compound	space group	case	experiment	method	volume [Å³ per atom]
Ir₃ZrY₂	#123	(001) biaxial strain, ε = +1%	-	r²SCAN	19.5
CrCs₂ClBr₅	#107	(001) biaxial strain, ε = -2.4%	-	PBEsol	30.9
chalcopyrite SnZnSb₂	-	uniaxially strained by -1.5% along [100]	-	vdW-DF-C09	31.9
WZ InAs	-	uniaxially strained by +1% along [0001]	unstrained InAs (F-43m): volume = 27.79 Å³/atom (diffraction)	r²SCAN	28.7